DFT-LDA gives Pt3Si [Pm-3m] a density of states N(E) averaged over approximately EF ± 0.2 eV of 0.369 states/eV per atom and an average band velocity magnitude at EF of 3.255 10⁵ m/s.
PET-OMAD-S (machine-learned potential) gives Hg3Zn5S6Te2 [P3m1] a minimum optical phonon frequency ω_min at the Γ point (imaginary modes negative) of 14.63 1/cm.
When unstrained Ta3O8 (Pmma) is measured, the volume is 13.02 Å³/atom (diffraction). r²SCAN gives Ta3O8 [Pmma] (uniaxial strain ε = -0.75% along [010]) an atomic volume of 13.4 Å^3/atom.
r²SCAN predicts that ordered Sn0.25Ge0.75O2 [C2/m] (uniaxial strain ε = -1% along [100]) has a longest Ge–X distance (X = first-shell neighbor) of 1.944 Å and a mean lateral strain ε_lat of 0.322 %.
MACE-MPA-0 (machine-learned potential) gives La2CdZnP2O2 [P-4m2] a bulk modulus B0 of 74 GPa.
v2-sregTM gives WAlO4 [C2/m] (+2.4% biaxial strain in the (001) plane) a theoretical energy band gap of 1.20 eV.
HSE predicts that Fe6CSi2 [P-62m] (spin-unpolarized) has an atomic volume of 9.6 Å^3/atom.
BEEF-vdW predicts that Nb2Mo3Se10 [Cm] (remark: doubtful: it includes the strain energy of another functional's geometry) has a ΔHf of -0.70 eV per atom.
r²SCAN gives Co2PtNi2Al3 [Pmm2] (remark: doubtful: it includes the strain energy of another functional's geometry) a ΔHf of -0.43 eV per atom.
PBEsol+DMFT predicts that V6IrCo [I4/mmm] has a largest persistent d-electron local moment in the paramagnet of 0.461 μ_B, a max. instantaneous d moment of 1.871 μ_B and a quasiparticle mass renormalisation of 1.383.
PET-OMAD-S (machine-learned potential) predicts that MgAgCl3 [P-31m] has an atomic volume of 22.6 Å^3/atom.
MACE-MPA-0 (machine-learned potential) gives Cd2HgSe3 [Imm2] a bulk modulus B0 of 39 GPa.
optB88-vdW gives CH6N4O4 [P2_1/c] (at a pressure of 8 GPa) a theoretical minimum direct band gap of 1.695 eV.
GGA-PBEsol predicts that GdHgGa [P6_3/mmc] (+2% [1-100] uniaxial strain, lateral dimensions fixed) has a density of states N(E) averaged over approximately EF ± 0.2 eV of 0.642 states/eV per atom, a DOS spin polarization near EF of -24.57 %, a highest spin magnetic moment among all atomic sites of 6.891 μ_B, an energy relative to the unstrained structure of 3.801 meV per atom and a uniaxial stress (+ tensile, − compressive) of 2.882 GPa.
HSE gives RhPd3 [Cmmm] a theoretical energy band gap of 0.00 eV.
Measurements on Mn2RuGa (C1b, F-43m) find a saturation moment per atom of 0.1 μB (cubic film). SCAN predicts that Mn2RuGa [P4/mmm] (at a pressure of 8 GPa) has a net magnetic moment μ of 0.00 μB/atom.
BEEF-vdW predicts that Mn6ZnSn [P-6m2] (remark: not the ground state; doubtful: it includes the strain energy of another functional's geometry) has a ΔHf of 0.23 eV per atom.
r²SCAN gives Ga2Si2O7 [C2/m] (-2.4% uniaxial strain along [001]) a longest Si–X distance (X = first-shell neighbor) of 1.635 Å and a mean lateral strain ε_lat of 0.750 %.
GGA-PBEsol gives IrNi11 [P-62m] a ΔHf of 0.03 eV per atom.
r²SCAN predicts that BAlPSb [I2_12_12_1] has a ρ_calc of 4.115 g/cm^3, a nearest-neighbor distance averaged over all atoms of 2.209 Å, an a of 5.378 Å, a b-axis lattice constant of 5.438 Å and a cell length c of 21.03 Å.
LAK predicts that CoGaAl [P4_2/mmc] has a density of states N(E) averaged over approximately EF ± 0.2 eV of 0.434 states/eV per atom.
mBEEF gives TaMo2S3Se3 [Cm] (remark: doubtful: it includes the strain energy of another functional's geometry) a ΔHf of -0.68 eV per atom.
As measured, BaMoO4 (I41/a) has a formation enthalpy of -2.691 eV/atom (298 K). DFT-LDA predicts that barium molybdate (BaMoO4) [I4_1/amd] (remark: doubtful: it includes the strain energy of another functional's geometry) has a ΔHf of -2.78 eV per atom.
AM05 gives Sc4As2Se3 [C2/m] (remark: doubtful: the gap is so narrow that the bands may be crossed or inverted) a theoretical energy band gap of 0.11 eV.